DFT results

According to PET-OMat-S (machine-learned potential), Nb3CrAl2B2 in P3m1 has a V/N of 15 A^3/atom.
At the DFT-r2SCAN level, fcc Ir in Fm-3m (-3% biaxial strain in the (110) plane) shows a V/N of 14 A^3/atom. Experimentally, unstrained Ir (Fm-3m) has a volume of 14.15 Å³/atom (diffraction).
At the DFT-r2SCAN level, TiMo2Al2 in P4/mbm (-2.4% biaxial strain in the (110) plane) shows a V/N of 15 A^3/atom.
According to DFT-r2SCAN, WMnFeGa in P4_222 has a V/N of 13 A^3/atom.
At the vdW-DF3-opt1 level, FeAlGe in P4_2/mmc shows a V/N of 14 A^3/atom.
According to rev-vdW-DF2, BiAs2Te3 in P-3m1 has a V/N of 29 A^3/atom.
According to r2SCAN+D3(BJ)-ATM, C4H5N3O2 in P1 has a V/N of 9 A^3/atom. Experiment gives it a volume of 9.69 Å³/atom (105 K, diffraction).
According to DFT-r2SCAN, Mg2Pb3SSe4 in R3m has a V/N of 32 A^3/atom.
According to DFT-r2SCAN, Y4BiSb3 in Cmmm has a V/N of 30 A^3/atom.
At the r2SCAN+rVV10 level, Zn2Ti2SnO8 in C2/m shows a V/N of 11 A^3/atom.
At the PET-OMAD-S (machine-learned potential) level, TaP (tantalum monophosphide) in I4_1md (+1.6% uniaxial strain along [110]) shows a V/N of 16 A^3/atom.
According to DFT-PBEsol, Ga2O3 (gallia) in P6_3/mmc has a V/N of 10 A^3/atom. When Ga2O3 (C2/m) is measured, the volume is 10.44 Å³/atom (273 K, diffraction).